Simulation summary

Ga2AlSbAs2 (space group Cm), +2% biaxial strain in the (001) plane | HSE06@PBE | calculated direct gap E$_{g}$,dir: 1.076 eV
Cr1 N3 Sr2 (space group P$\bar{1}$), at 12 GPa | HSEsol | calculated direct gap E$_{g}$,dir: 1.890 eV
Nb1 O5 Ta1 (space group Pm), +3% biaxial strain in the (001) plane | GW (G0W0@PBE) | calculated direct gap E$_{g}$,dir: 2.974 eV
Cs2 Cu2 Se4 Ti1 (space group P4$_{2}$/mcm) | r2SCANh | calculated direct gap E$_{g}$,dir: 2.502 eV
Ga3 In1 S1 Se3 (space group P3m1), +4.5% uniaxial strain along [1-100], other dimensions held | PBE0+D3(BJ)-ATM | calculated direct gap E$_{g}$,dir: 1.644 eV
Mo1 Se1 Te1, isolated sheet | hybrid DFT (HSE06) | calculated direct gap E$_{g}$,dir: 1.921 eV
Ge1 O8 Si3 (space group R3m) | hybrid DFT (HSE06) | calculated direct gap E$_{g}$,dir: 6.592 eV
germanium carbide (GeC) (space group P6$_{3}$/mmc) | hybrid DFT (HSE06) | calculated direct gap E$_{g}$,dir: 1.140 eV
magnesium metastannate (MgSnO$_{3}$) (space group R32) | DFT-PBE | calculated direct gap E$_{g}$,dir: 2.465 eV
zincite (zinc oxide) | GW (G0W0@PBE) | calculated direct gap E$_{g}$,dir: 1.886 eV [experimental value: band gap 3.2 eV (300 K)]
o-hafnium oxide (space group Pca2$_{1}$), -0.5% uniaxial strain along [100] | HSE06@PBE | calculated direct gap E$_{g}$,dir: 6.530 eV [experimental value: unstrained HfO2 (monoclinic, P21/c): smallest direct gap 5.61 eV (powder, 300 K, diffuse reflectance)]
Ba1 O6 Pb1 Sn2 (space group P4/mmm), at 15 GPa | HSE06@PBE | calculated direct gap E$_{g}$,dir: 4.756 eV
cubic perovskite CsCdF3 (space group Pm-3m) | DFT-PBEsol | calculated direct gap E$_{g}$,dir: 4.335 eV
cubic perovskite lanthanum aluminate, at 6 GPa | GW (G0W0@PBE) | calculated direct gap E$_{g}$,dir: 5.017 eV [experimental value: LaAlO3 (perovskite, R-3c) at ambient pressure: band gap 5.6 eV]
hafnium silicate (HfSiO$_{4}$) (space group Cmmm), on the lattice of TiSiO4 | GW (G0W0@PBE) | calculated direct gap E$_{g}$,dir: 3.827 eV
CaSn2ZnO4 (space group P4mm), at 2 GPa | hybrid DFT (HSE06) | calculated direct gap E$_{g}$,dir: 2.459 eV